Simulation summary

With r2SCAN+U, we obtain for Y7Mn8SiTe8O48 (P1) a D_calc of 5.43 g/cc and an E_compound − E_competing phases of 53 meV per atom.
With r2SCAN+rVV10, we obtain for CuGePTe (R3m) a bulk elastic modulus of 70 GPa.
Calculations on Zn2GeSe4 (I-42m) with derived from HSE06, and from the study of doping limits (r2SCAN, against HSE06's band edges) yield an energy difference between the n-type and p-type doping limits of 1.49 eV.
With r2SCAN+rVV10, we obtain for MgSn3 (Pm-3m) an E_form of 0.05 eV per atom.
With r2SCAN, we obtain for the (121) surface of CaCl2 (Pbca) an E_surf of 0.28 J m-2.
With r2SCAN, we obtain for LuWN3 (R3c) a G-modulus of 40 GPa and a tensile modulus of 111 GPa.
Calculations on a (102)-oriented GaAl3As4 surface (I-42m) with r2SCAN (remark: on (102), next to Al and As) yield a r2SCAN E_act for H2_ads dissociation of 0.80 eV, an energy barrier for dissociating gaseous H2 on the surface (r²SCAN) of 0.744 eV, an energy of dissociatively adsorbed H2 with adjacent fragments, using the r²SCAN functional of -0.19 eV and a TS energy for H2 bond scission calculated with the r2SCAN meta-GGA of 0.74 eV.
With r2SCAN, we obtain for a Co interstitial in Cr5N6 (P63/mcm) a ΔV_rel(Co_i) of 7.8 Å³ and a net cell magnetic moment change ΔM for one added Co atom of 3 μB.
Calculations on Lu2ZrO5 (P-1) (treated as non-magnetic) with r2SCAN yield a calculated energy gap of 3.91 eV.
Calculations on Sr2Sc2(B2O5)(BO3)2 (P-1) with r2SCAN+rVV10 yield a volume of 11.5 Å³/atom. Experimentally, it has a volume of 11.60 Å³/atom (diffraction).
With r2SCAN, we obtain for Ruddlesden–Popper Sr3Ti2O7 a bulk elastic modulus of 154 GPa.
Calculations on Mn3Co4Ge (P4/mmm) with r2SCAN yield a bulk elastic modulus of 207 GPa.
With r2SCAN+rVV10, we obtain for NdSBr (P21/c) (remark: 4f moments left out) a magnetization M of 0.00 μB per atom.
With LDA, we obtain for the (116) surface of Ni3Pt4Ga (I4/mmm) an E_surf of 2.23 J m-2.
Calculations on InTi4N3 (P63/mmc) (face: (0 0 1)) with r2SCAN yield a minimum surface energy among terminations of the (001) plane of 1.05 J m-2 and a WF of the (001) termination with the lowest surface energy of 3.84 eV.
Calculations on Sc4Zn3Al (R-3m) with r2SCAN yield a degree of elongation of the equilibrium particle shape of 1.01, a degree of flatness of the equilibrium particle shape of 1, a Wulff-averaged surface energy of 1.513 J m-2, a formation energy E_f of 5 nm NPs of -0.208 eV per atom and an ECS sphericity of 0.96.
Calculations on a P interstitial in Ga3AlO6 (P-1) with the study of a defect (r2SCAN, against HSE06's band edges) yield a defect formation energy for a midgap Fermi level, minimized over the allowed atomic chemical potentials of 3.15 eV and a formation energy of the interstitial with the Fermi level at midgap, referenced to the pure element of 2.42 eV.
Calculations on a (114)-oriented Ti4ZnAl11 surface (P4mm) with r2SCAN yield an E_surf of 1.50 J m-2.
Calculations on CeCuZnP2 (P3m1) with r2SCAN yield an E_form of -0.89 eV per atom.
With band alignment in G0W0 (on r2SCAN's bands), we obtain for a (001)-oriented Ba3Zr2O7 surface (I4/mmm) (atoms: as cut) an ionization energy (G0W0) of 5.44 eV and an E_vac − E_CBM (G_0W_0) of 0.22 eV.
With r2SCAN, we obtain for Sc2OsCd (Fm-3m) a G-modulus of 43 GPa and a tensile modulus of 116 GPa.
With r2SCAN+rVV10, we obtain for AgSbTe (C2/m) a formation energy of the most stable exchange antisite pair of 0.50 eV.
With r2SCAN, we obtain for a (010)-oriented KNaMg3O4 surface (Cm) an E_surf of 1.13 J m-2.
With r2SCAN, harmonic, we obtain for Heusler GdPd2In a frequency of the lowest-lying optic mode at the Brillouin-zone centre (r²SCAN, imaginary taken as negative) of 68 1/cm, a max. phonon frequency at q = 0 (r2SCAN, without NAC) of 137 1/cm, a softest cell-doubling zone-boundary phonon in r2SCAN (imaginary frequencies given as negative) of 30 1/cm, a frequency of the most unstable phonon mode from r2SCAN (negative, or 0 if all modes are stable) of 0 1/cm, a phonon cutoff frequency from r2SCAN of 150 1/cm and an average phonon frequency (r2SCAN) of 91 1/cm.
Calculations on InSb2S4I (C2/m) with HSE06+D3 yield an E_form of -0.44 eV per atom.
With r2SCAN+U, we obtain for Mo31O45(SO3) (R3) an E_form of -1.86 eV per atom.
Calculations on Pr2CoAl4Si2 (I4/mmm) with r2SCAN (remark: 4f moments left out) yield a magnetization M of 0.00 μB per atom.
With HSE06, we obtain for α-quartz GeO2 (P3121) a calculated energy gap of 5.47 eV. When GeO2 (P3121) is measured, the band gap is 6.6 eV (hexagonal, quartz type).
Calculations on Pd5SnSe2 (I4/mmm) with r2SCAN yield a bulk elastic modulus of 40 GPa.
With r2SCAN, we obtain for a (001)-oriented TiCuGe surface (Pnma) an E_surf of 1.78 J m-2.
With HSE06+D3, we obtain for NaGe2N3 (Cmc21) a magnetization M of 0.00 μB per atom.
With r2SCAN+rVV10, we obtain for the (001) surface of BiInO3 (Pna21) (remark: may be polar) an E_surf of 1.05 J m-2.